First-principles data

Calculations on TiMoN2 [#194] (biaxially strained by -3% in the (0001) plane) with r2SCAN yield a volume of 9.3 A^3/atom.

Calculations on Ta2O5 [#65] (biaxially strained by +1% in the (100) plane) with PET-OMAD-S (machine-learned potential) yield a volume of 14.0 A^3/atom. In experiments on unstrained Ta2O5 (Pmmm), the volume is 12.73 Å³/atom (diffraction).

With MACE-MPA-0 (machine-learned potential), we obtain for CoNbO4 [#65] a volume of 11.4 A^3/atom. In experiments on CoNbO4 (C2/m), the volume is 11.76 Å³/atom (diffraction).

Calculations on LiPd [#187] with MACE-MPA-0 (machine-learned potential) yield a volume of 14.4 A^3/atom. When LiPd (P-6m2) is measured, the volume is 13.85 Å³/atom (diffraction).

Calculations on Ga5AlAs6 [#8] with PBE yield a volume of 23.7 A^3/atom.

Calculations on ScAlN2 [#123] (P = 3 GPa) with PBE yield a volume of 10.1 A^3/atom.

With PBEsol, we obtain for In3GaSe4 [#121] (under uniaxial strain of -1.5% in the [001] direction) a volume of 25.4 A^3/atom.

With revTPSS, we obtain for B1 PbTe a volume of 34.4 A^3/atom. When it is measured, the volume is 29.18 Å³/atom (diffraction).

Calculations on NiCuIn [#156] with PBE yield a volume of 14.7 A^3/atom.

With rigid-ion Morse (force field), we obtain for MgZnGeO4 [#74] (under uniaxial strain of -1% in the [100] direction) a volume of 10.3 A^3/atom.

Calculations on Al3P2As [#156] (biaxially strained by +1.5% in the (10-10) plane) with GFN1-xTB (tight binding) yield a volume of 21.9 A^3/atom.

Calculations on wurtzite MgS [#186] with PBEsol yield a volume of 22.5 A^3/atom. When MgS (Fm-3m) is measured, the volume is 17.61 Å³/atom (diffraction).

With PBE, we obtain for K2WCl6 [#225] a volume of 27.7 A^3/atom.

With PBEsol, we obtain for Sb2O5 [#14] (P = 10 GPa) a volume of 10.8 A^3/atom. When Sb2O5 (C2/c) at ambient pressure is measured, the volume is 11.37 Å³/atom (diffraction).

Calculations on NaScZn4P4 [#10] with PBEsol yield a volume of 17.3 A^3/atom.

With optB88-vdW, we obtain for SnPb4Si [P3m1] (at 1.5 GPa) a volume of 37.2 A^3/atom.